Simulation summary

Q: What does GGA-PBE give for Sn6S5Se (Amm2) (remark: doubtful: the gap is so narrow that the bands may be crossed or inverted)?
A: The theoretical band gap is 0.1 eV.

Q: What does HSE06@PBE give for ordered InSe0.5S0.5 (P-6m2) (+0.8% biaxial strain in the (0001) plane)?
A: The theoretical band gap is 1.0 eV.

Q: What does GFN1-xTB (tight binding) give for GeSi2 (P-3m1) (+2.4% biaxial strain in the (0001) plane)?
A: The theoretical band gap is 0.4 eV.

Q: What does GW (G0W0@LDA) give for K2NaCl3 (P-3m1) (-1.5% biaxial strain in the (0001) plane)?
A: The theoretical band gap is 8.1 eV.

Task: estimate the GGA-PBE result for Cu6SnSb (Pmm2) (+3% uniaxial strain along [001]).
Answer: theoretical band gap 0.0 eV

Task: estimate the PBE0@PBE result for CuPt-ordered GaAlAs2 (R3m) (remark: doubtful: differences from other cells or methods may come from unequal k-meshes, smearings or other settings).
Answer: theoretical band gap 2.0 eV

Task: estimate the GW (G0W0@PBE) result for HfO2 (P42/nmc) (at 8 GPa).
Answer: theoretical band gap 6.3 eV
Experiment gives HfO2 (phase not stated) at ambient pressure a band gap of 5.78 eV.

Task: estimate the HSE result for AsSbSeTe2 (Cm) (remark: doubtful: the step to a band edge, which was taken from another method's bands, may not hold here).
Answer: theoretical band gap 0.0 eV

Q: What does GGA-PBE give for ordered In0.5Al0.5Sb (P-4m2) (at 2 GPa)?
A: The theoretical band gap is 0.5 eV.

Q: What does HSE06@PBE give for Y2InN3 (C2/m)?
A: The theoretical band gap is 2.8 eV.

Q: What does WC give for CuBiOTe (P4/nmm) (+1% biaxial strain in the (001) plane)?
A: The theoretical band gap is 0.0 eV.
In the lab, unstrained CuBiOTe (P4/nmm) shows a band gap of 0.4 eV (approximate value).

Q: What does PBE+SOC give for AlB2-type HfB2 (P6/mmm) (at 12 GPa)?
A: The theoretical band gap is 0.0 eV.
In the lab, HfB2 (P6/mmm) at ambient pressure shows a band gap of 0 eV (a metal, no gap).

Task: estimate the PBE0@PBE result for fluorite CaF2.
Answer: theoretical band gap 10.3 eV
When CaF2 (Fm-3m) is measured, the band gap is 11.8 eV (indirect).

Task: estimate the LDA result for MgCdZn6O8 (Cm).
Answer: theoretical band gap 0.9 eV

Q: What does HSE06@PBE give for Ca4CSeI2 (C2/m)?
A: The theoretical band gap is 1.8 eV.

Q: What does GGA-PBE give for Ga2Al2N3Sb (P3m1)?
A: The theoretical band gap is 0.0 eV.

Task: estimate the HSE06@PBE result for beta-GaS (+1.5% uniaxial strain along [1-100]).
Answer: theoretical band gap 2.1 eV
Experimentally, unstrained GaS (P63/mmc) has a band gap of 2.5 eV.

Task: estimate the GGA-PBE result for NaBiS2 (R-3m) (+0.8% biaxial strain in the (0001) plane).
Answer: theoretical band gap 1.4 eV
When NaBiS2 (alloy, Fm-3m) is measured, the band gap is 1.4 eV (nanostructure, optical absorption).

Q: What does HSEsol give for TiGe3O8 (C2/m) (on the lattice of SnGe3O8)?
A: The theoretical band gap is 3.1 eV.

Q: What does LDA give for Sn3CGe2 (P3m1)?
A: The theoretical band gap is 0.0 eV.

Task: estimate the optB88-vdW result for SnMoS2Se2 (P3m1).
Answer: theoretical band gap 0.0 eV

Q: What does LDA give for Sn2GeSi (C2/m) (+4.5% biaxial strain in the (100) plane)?
A: The theoretical band gap is 0.0 eV.

Q: What does GGA-PBEsol give for CdAgPO4 (Cmcm) (-1% biaxial strain in the (001) plane)?
A: The theoretical band gap is 1.0 eV.

Task: estimate the HSE result for LuScO2Br2 (P4mm).
Answer: theoretical band gap 4.8 eV